Simulation summary

Q: What does PBEsol give for Mg2Ba2As2O (I4/mmm) (remark: doubtful: the gap is so narrow that the bands may be inverted)?
A: The m_h* (harmonic average over directions) is 0.365 mₑ.

Task: estimate the LDA result for Sr2Li2PAs (P-6m2).
Answer: B_0 49 GPa

Q: What does GAM give for Co2CsP2 (I4/mmm)?
A: The single-crystal elastic constant C33 is 76.26 GPa, the single-crystal elastic constant C44 is 25.37 GPa, the ν (Hill average) is 0.242, the v_L (polycrystal) is 4.320 km/s, the polycrystalline transverse sound velocity is 2.519 km/s and the Debye temperature (elastic) is 304.6 K.

Q: What does PBEsol give for CuPN2 (I-42d) (+2.25% axial strain in the [110] direction)?
A: The strain energy per atom is 3.808 meV per atom and the σ_uniaxial (tensile > 0) is 5.761 GPa.

Q: What does vdW-DF-cx give for Au5V (P2/m) (under biaxial strain of +1.5% in the (001) plane)?
A: The magnetic moment per atom is 0.00 μB per atom.

Task: estimate the PBEsol on HSE06 bands + spin-orbit coupling result for AlSiP (R3m).
Answer: directionally averaged electron mobility at room temperature 283.5 cm²/(V s), basal-plane electron mobility at room temperature 352.2 cm²/(V s), c-axis component of the electron mobility tensor at room temperature 146.0 cm²/(V s), directionally averaged hole mobility at room temperature 195.5 cm²/(V s), μ_h,ab (300 K) 254.4 cm²/(V s) and c-axis hole mobility at room temperature 77.81 cm²/(V s)

Task: estimate the PBEsol result for HgLi2SiTe4 (I-42m).
Answer: polycrystalline shear modulus in the Voigt-Reuss-Hill approximation 10.03 GPa, E_Hill 27.02 GPa, single-crystal elastic constant C11 42.98 GPa, single-crystal elastic constant C12 28.95 GPa and single-crystal elastic constant C13 22.61 GPa

Task: estimate the PBEsol result for Ca2LiPSe (P4/mmm) (under biaxial strain of -4.5% in the (001) plane).
Answer: calculated E_gap 1.15 eV

Q: What does AM05 give for ZrTiAg2Cu2In2 (P-4m2) (on the lattice of ZrTiPd2Cu2In2)?
A: The D(E) averaged from about 0.2 eV below to about 0.2 eV above E_F is 0.444 states/eV per atom.

Q: What does evGW0@r²SCAN give for In3AlP2AsSb (P1)?
A: The calculated E_gap is 1.30 eV.

Q: What does PBEsol give for Cd2ZnSeTe2 (Imm2)?
A: The m_h* (harmonic average over directions) is 0.141 mₑ, the polycrystalline shear modulus in the Voigt-Reuss-Hill approximation is 16.80 GPa, the E_Hill is 45.07 GPa, the ν (Hill average) is 0.341 and the v_L (polycrystal) is 3.475 km/s.

Q: What does HSE06 give for Al2S2Se (Imm2)?
A: The calculated min. direct gap is 2.167 eV.

Q: What does r2SCAN give for CsKCdO2 (C2/m) (remark: doubtful)?
A: The static dielectric constant κ is 8.9.

Q: What does PBEsol give for CuMg2Sr (R3m)?
A: The D(E) averaged from about 0.2 eV below to about 0.2 eV above E_F is 0.649 states/eV per atom, the average Fermi velocity is 5.601 10⁵ m/s, the polycrystalline shear modulus in the Voigt-Reuss-Hill approximation is 12.96 GPa, the E_Hill is 33.94 GPa, the single-crystal elastic constant C11 is 55.79 GPa and the single-crystal elastic constant C12 is 32.61 GPa.

Q: What does PBEsol give for BGa3Al4N8 (P3m1)?
A: The calculated min. direct gap is 2.980 eV.

Q: What does PET-MAD-S 1.6 (machine-learned potential) give for Sc2SSe2 (C2/m)?
A: The atomic volume is 23.2 Å^3/atom.

Q: What does PET-OMAD-S (machine-learned potential) give for Zn2ScLa (Fm-3m)?
A: The B_0 is 61 GPa.

Q: What does r2SCAN give for Cd2PbSe2S (Cm)?
A: The atomic volume is 30.7 Å^3/atom.

Q: What does r²SCAN+SOC give for Ag3Pt (Pm-3m) (under biaxial strain of -1% in the (111) plane)?
A: The atomic volume is 16.4 Å^3/atom.

Task: estimate the EAM (force field) result for CuPt4 (I4/mmm).
Answer: lowest ω_opt(Γ) (< 0 if imaginary) 64.93 1/cm

Q: What does r2SCAN give for Hg4CdS4Se (R3m)?
A: The formation energy from the elements is -0.33 eV per atom.

Q: What does PET-OMat-S (machine-learned potential) give for CoZnB (P4/nmm)?
A: The formation energy from the elements is -0.05 eV per atom.

Q: What does OFR2 give for CoLi2Sr2O2S2 (I4/mmm) (-0.75% axial strain in the [001] direction)?
A: The D(E) averaged from about 0.2 eV below to about 0.2 eV above E_F is 0.253 states/eV per atom, the DOS spin polarization near E_F is -61.65 % and the highest spin magnetic moment among all atomic sites is 1.337 Bohr magnetons.

Measurements on unstrained TaP (I41md) find a highest zone-centre phonon of 411 cm⁻¹ (single crystal, Raman at room temperature).
Task: estimate the PBEsol result for tantalum phosphide (I41md) (-2.4% axial strain in the [110] direction) (remark: without LO-TO splitting).
Answer: highest Γ-point phonon frequency 413 1/cm

Q: What does HSE06 give for MgGeZn2S2O2 (Pmm2)?
A: The formation energy from the elements is -1.14 eV per atom.

Q: What does PBEsol give for Ag2TlPO4 (I-42m) (on the lattice of Na2TlPO4) (remark: without LO-TO splitting)?
A: The highest Γ-point phonon frequency is 944 1/cm.

Task: estimate the HSE06+D3(BJ) result for LuBrI2 (P21/m) (biaxially strained by +1.5% in the (010) plane, cell otherwise fixed) (remark: without LO-TO splitting).
Answer: highest Γ-point phonon frequency 166 1/cm

Task: estimate the PET-MAD-S 1.6 (machine-learned potential) result for AgAuCuSbSe4 (P222) (remark: without LO-TO splitting).
Answer: highest Γ-point phonon frequency 187 1/cm

Q: What does PBEsol give for AlPt2Sc3 (Immm) (remark: without LO-TO splitting)?
A: The highest Γ-point phonon frequency is 363 1/cm.

Task: estimate the HSE12 result for Zr3ZnO (Pm-3m).
Answer: D(E) averaged from about 0.4 eV below to about 0.4 eV above E_F 0.692 states/eV per atom and highest Gamma-point phonon wavenumber of the calculated cell 502.0 1/cm

In the lab, unstrained PbSe (rocksalt, Fm-3m) shows a smallest direct gap of 0.29 eV (300 K).
Task: estimate the HSE06 result for rock-salt lead selenide (strained +3% in shear between [110] and [001]).
Answer: calculated min. direct gap 0.767 eV, strain energy per atom 1.571 meV per atom and σ_shear 0.571 GPa

Task: estimate the r2SCAN result for AlGaZnSeS2Te (P1).
Answer: density ρ 4.229 g cm⁻³, mean distance to the closest neighbouring atom 2.356 angstrom, a-axis lattice constant 5.565 angstrom, lattice parameter b 5.648 angstrom, unit-cell edge length c 6.567 angstrom and average distance from the Zn site to its 4 nearest neighbors 2.464 angstrom